{"compound": "orthorhombic CoTe2", "space_group": "Pnnm", "method": "r²SCAN+rVV10", "V/N [Å3/atom]": 22.0, "expt.": "volume 21.60 Å³/atom (diffraction)"}
{"compound": "monoclinic CsAuS3", "space_group": "C2/c", "method": "r²SCAN+rVV10", "V/N [Å3/atom]": 28.1}
{"compound": "tapiolite-(Mn) (manganese tantalate)", "method": "PBE+U", "theoretical electronic band gap [eV]": 2.54}
{"compound": "orthorhombic Cu3AlS4", "space_group": "Pmn21", "method": "r²SCAN+rVV10", "net magnetization [μB per atom]": 0.00}
{"compound": "monoclinic TiTaO4", "space_group": "C2/m", "method": "r²SCANh", "maximum on-site magnetic moment [Bohr magnetons]": 0.42, "J_s [T]": 0.15, "magnetic energy difference ΔE = E_other − E_FM (lowest-energy other order) [meV per magnetic atom]": 6}
{"compound": "cubic GeCF8", "space_group": "F-43m", "method": "HSE06", "theoretical minimum direct band gap [eV]": 8.52}
{"compound": "Sr2HgP2", "space_group": "I4/mmm", "method": "HSE06", "theoretical electronic band gap [eV]": 0.83}
{"compound": "orthorhombic Sr7Co2O10", "space_group": "Imm2", "method": "r2SCAN", "remark": "the magnetic order is undecided", "maximum on-site magnetic moment [Bohr magnetons]": 2.14, "J_s [T]": 0.00, "unsigned degree of spin polarisation at E_F [%]": 0.0, "magnetic energy difference ΔE = E_other − E_FM (lowest-energy other order) [meV per magnetic atom]": -1}
{"compound": "tetragonal CsCuMg2Se3", "space_group": "P42/mmc", "method": "HSE06", "theoretical minimum direct band gap [eV]": 1.80}
{"compound": "orthorhombic Lu6NiIn2", "space_group": "Immm", "method": "r2SCAN", "net magnetization [μB per atom]": 0.00}
{"compound": "monoclinic (PCl3)(P4O9)", "space_group": "Cm", "method": "r2SCAN", "mass density [g/cc]": 2.02, "energy above the lowest-energy combination of other phases [meV/atom]": 38, "cohesive energy per atom [eV atom⁻¹]": 4.45}
{"compound": "trigonal Cs6Fe4O7Te2", "space_group": "P-3m1", "method": "r²SCAN+rVV10", "net magnetization [μB per atom]": 0.00}
{"compound": "rhombohedral Ni3MnFe2O8", "space_group": "R3m", "method": "r2SCAN", "mass density [g/cc]": 5.57, "energy above the lowest-energy combination of other phases [meV/atom]": 104, "cohesive energy per atom [eV atom⁻¹]": 5.01, "electronic DOS g(E_F) [per eV per atom]": 0.47}
{"compound": "double perovskite barium neodymium niobate", "method": "PBE", "formation energy from the elements [eV atom⁻¹]": -3.00}
{"compound": "CsRb(SCN)2", "space_group": "Pmm2", "method": "PBEsol", "V/N [Å3/atom]": 25.9}
{"compound": "monoclinic Sc2Se2S", "space_group": "C2/m", "method": "HSE06", "net magnetization [μB per atom]": 0.00}